Computed values

compound & symmetry & case & method & remark & theoretical bandgap [eV] & experimental value \\
\hline
Al4Ga4P3As5 & Pm & - & HSEsol & - & 1.81 & - \\
W2GeSi3 & Amm2 & -0.75% biaxial strain in the (001) plane & GGA-PBEsol & - & 0.00 & - \\
Pt4GeSi3 & Pm & +2% uniaxial strain along [100], other dimensions held & LDA & - & 0.00 & - \\
SnSi5 & Imm2 & -2% biaxial strain in the (001) plane & mBJ & - & 0.64 & - \\
MoSeTe & P63mc & - & LDA & - & 0.52 & - \\
SiGe & P21/m & +2% biaxial strain in the (001) plane & LDA & - & 0.40 & Si0.5Ge0.5 (alloy, amorphous): optical gap 1.45 eV (film, hydrogenated a-Si,Ge:H, about 50 at.% Ge, glow discharge, Tauc plot) \\
Ga6ScLuN8 & C2/m & - & GGA-PBEsol & - & 0.00 & - \\
MgAgSb & P4/nmm & on the lattice of KMgSb & LDA & - & 0.00 & unstrained MgAgSb (I-4c2): band gap 0.16 eV (estimate from experiment) \\
Hf2Zr3S7Se3 & P3m1 & +3% biaxial strain in the (0001) plane, other dimensions held & rev-vdW-DF2 & - & 0.72 & - \\
Sn8S3Se3Te2 & Pm & +1.5% uniaxial strain along [100] & optB88-vdW & doubtful: the k-points may have missed a band edge, or a crossing of bands & 0.63 & - \\
CdGeAs2 & Fdd2 & - & HSE & - & 0.50 & CdGeAs2 (I-42d): band gap 0.57 eV \\
Mg4SSeTe2 & Cm & - & HSE06@PBE & - & 2.68 & - \\